formula	symmetry	system	experimental value	method	V/N [Å3/atom]
rock-salt SiC	Fm-3m, cubic	ε_[111] = +3.6%, uniaxial	unstrained SiC (R3m): volume 10.36 Å³/atom (diffraction)	PET-OMat-S (machine-learned potential)	8.7
GaVO4	Cmmm	-	-	PBEsol	9.8
Ni4AgCuSn2	R-3m, rhombohedral	-	-	r2SCAN	13.7
Bi2S2Te	I4/mmm, tetragonal	at a pressure of 2 GPa	-	PBE	27.7
CoNiCuAl3	Amm2, orthorhombic	-	-	PET-MAD-S 1.6 (machine-learned potential)	12.0
PbSn4Se5	I4/mmm	-1.2% uniaxial strain along [100]	-	PBE	28.1
Au	-	-	volume 16.96 Å³/atom (diffraction)	r2SCAN	17.6
Sn2PbSi5	Pm, monoclinic	+1.2% (001) biaxial strain	-	GFN1-xTB (tight binding)	26.9
ordered Zr0.5Ti0.5VN2	P2/m, monoclinic	-	-	MACE-MPA-0 (machine-learned potential)	9.7
rock-salt ScN	-	ε_[001] = +3%, uniaxial	unstrained ScN (Fm-3m): volume 10.94 Å³/atom (diffraction)	PBE	11.6
NbTiO4	I-4m2	-	-	PBE	12.5
CuAl7	P-6m2, hexagonal	-	-	PBEsol	15.6
ZnO	-	ε_[0001] = +2.4%, uniaxial	unstrained ZnO (P63mc): volume 11.90 Å³/atom (293 K, diffraction)	PBE	12.5
ordered AgCoAl0.5Ga0.5O3	Pmm2, orthorhombic	spin-restricted	-	PBE	11.4
ordered CdW0.5Mo0.5O4	P2, monoclinic	ε_[001] = -2.4%, uniaxial	-	MACE-MPA-0 (machine-learned potential)	13.2
InPS4	I-4, tetragonal	-	volume 23.87 Å³/atom (diffraction)	r2SCAN	25.0
TiSO5	Pnma, orthorhombic	ε_[010] = +1%, uniaxial	unstrained TiSO5 (Pnma): volume 12.95 Å³/atom (298 K, diffraction)	PBEsol	13.8
TaSi2	Fm-3m, cubic	-	TaSi2 (P6422): volume 14.47 Å³/atom (diffraction)	PBEsol	17.9
ScBN2	Pmmn, orthorhombic	-	-	rev-vdW-DF2	9.6
MoRe	P3m1, trigonal	at a pressure of 4 GPa	-	PET-OMAD-S (machine-learned potential)	14.9
ordered MoS1.5Se0.5	P3m1, trigonal	ε_[0001] = -1%, uniaxial	-	vdW-DF-cx	18.1
Cu2NiAl	Fm-3m, cubic	-	-	MACE-MPA-0 (machine-learned potential)	12.1
W2MoReSe8	P3m1	-2.25% biaxial strain in the (10-10) plane	-	PBE+D3(BJ)	18.8
RuNi3Si8	Cmmm, orthorhombic	+1% (001) biaxial strain	-	MACE-MPA-0 (machine-learned potential)	14.0